DFT results

At the GGA-PBE level, tetragonal Sr2TiSnO6 (#123) shows a cell volume per atom of 13.0 Å^3/atom.
According to GFN1-xTB (tight binding), trigonal ordered In0.5Ga0.5P (#156) (under uniaxial strain of -1% in the [0001] direction) has a cell volume per atom of 24.0 Å^3/atom.
At the MACE-MPA-0 (machine-learned potential) level, orthorhombic tantalum dioxide (#61) shows a cell volume per atom of 10.8 Å^3/atom. Experiment gives TaO2 (I41/a) a volume of 11.31 Å³/atom (diffraction).
At the SevenNet-l3i5 (machine-learned potential) level, orthorhombic MgZn2O3 (#44) shows a cell volume per atom of 12.3 Å^3/atom.
According to optB88-vdW, cubic Na2YAuCl6 (#225) (pressure: 6 GPa) has a cell volume per atom of 25.8 Å^3/atom.
At the GGA-PBEsol level, tetragonal LaYAl2O6 (#121) shows a cell volume per atom of 10.4 Å^3/atom.
According to GGA-PBE, trigonal RhCo (#164) (under uniaxial strain of -1% in the [11-20] direction) has a cell volume per atom of 12.7 Å^3/atom.
According to LAK, PtTl4 (Im-3m) (at 3 GPa) has a cell volume per atom of 31.5 Å^3/atom.